Calculated properties

1. Sn2Mn3Nd2Ge3 (space group Ibam, #72): PBE average volume per atom 20.1 Å³ per atom
2. W2MoO9 (space group Cmmm), +2% biaxial strain in the (010) plane, other dimensions held: HSE06@PBE theoretical band gap 1.78 eV
3. WMoS3Se (space group P3m1), at 3 GPa: GW (G₀W₀@LDA) (remark: doubtful) theoretical band gap 1.14 eV
4. Ga5AlN2P4 (space group Cm), -2% uniaxial strain along [010]: PBEsol distance from N to its farthest first-shell neighbor 2.062 angstrom, average transverse strain 0.440 %
5. TaNiAl2 (space group I-4m2), +3% uniaxial strain along [110], other dimensions held: LDA (remark: doubtful) applied uniaxial stress (σ > 0 for tension) 8.856 GPa
6. Sn2Si3Ge5 (space group Imm2, #44): GFN1-xTB (tight binding) average volume per atom 24.7 Å³ per atom
7. BiBe2I (space group P3m1, #156): PBE+D3(BJ) (remark: without LO-TO splitting) highest-frequency Γ mode without LO–TO splitting 509 1/cm
8. CoCu3Al5 (space group P2/m), at 4 GPa: SevenNet-0 (machine-learned potential) average volume per atom 14.9 Å³ per atom
9. ZnMgO2 (space group R-3m, #166), biaxially strained by -3% in the (0001) plane: GW (G₀W₀@PBEsol) theoretical band gap 4.82 eV; vs measured: ZnMgO2 (alloy, P63mc): band gap = 4.5 eV (film)
10. Co3Pd (space group Cmmm, #65): LAK N(E) within ~0.2 eV of EF 0.673 states/eV per atom, mean Fermi speed 3.973 10⁵ m/s, DOS spin polarization near EF -64.59 %, largest on-site spin moment 2.088 Bohr magnetons
11. NbTaN2 (space group P3m1, #156): PBEsol N(E) within ~0.2 eV of EF 0.249 states/eV per atom, mean Fermi speed 3.353 10⁵ m/s
12. TaTi3Si3Ge (space group Pm, #6): PBE Ta-site bond length averaged over the 7 nearest neighbours 2.663 angstrom
13. GeSi2N4 (space group Pm, #6), uniaxially strained by -1.6% along [001]: GFN1-xTB (tight binding) effective mass of electrons 0.84 m_0
14. Zn5Sn2S6Se (space group R3m, #160): PBE average volume per atom 23.8 Å³ per atom
15. TiMg2GeO6 (space group R3, #146), external pressure of 10 GPa: r²SCAN theoretical band gap 3.91 eV
16. stishovite (SiO2): PBEsol average volume per atom 7.9 Å³ per atom; vs measured: volume = 7.75 Å³/atom (diffraction)
17. PbZrBa2O6 (space group P4/mmm, #123): LDA theoretical band gap 0.18 eV
18. In2PI (space group R3m), on the lattice of In2PBr: PBE+D3(BJ) average nearest-neighbor distance 2.756 angstrom, I-site bond length averaged over the 3 nearest neighbours 3.056 angstrom
19. Ti2SrBaO6 (space group P4/mmm, #123): PET-OMat-S (machine-learned potential) average volume per atom 12.7 Å³ per atom
20. Al3CuPt (space group P3m1, #156), (0001) in-plane biaxial strain of +2%, no out-of-plane cell relaxation: PBE lowest zone-center optical phonon frequency (negative if imaginary) 92.98 1/cm
21. AlWZrC (space group P-6m2, #187), external pressure of 8 GPa: PBEsol a-axis lattice constant 3.088 angstrom, unit-cell parameter c 13.72 angstrom, ρ_calc 9.211 g/cm³, average nearest-neighbor distance 2.320 angstrom, Zr-site bond length averaged over the 3 nearest neighbours 2.223 angstrom
22. Al2InSb3 (space group P3m1, #156): PET-MAD-S 1.6 (machine-learned potential) heat of formation -0.24 eV per atom
23. PdFe3Li3O8 (space group R-3m, #166), biaxially strained by +1.6% in the (0001) plane: AM05+U largest on-site spin moment 4.274 Bohr magnetons
24. hexagonal WC (space group P-6m2, #187): PBE ρ_calc 15.41 g/cm³, average nearest-neighbor distance 2.209 angstrom, a-axis lattice constant 2.924 angstrom, unit-cell parameter c 2.850 angstrom, C-site bond length averaged over the 6 nearest neighbours 2.209 angstrom; vs measured: density = 15.8 g/cm³ (297 K, approximate), a = 2.91 Å (hP2)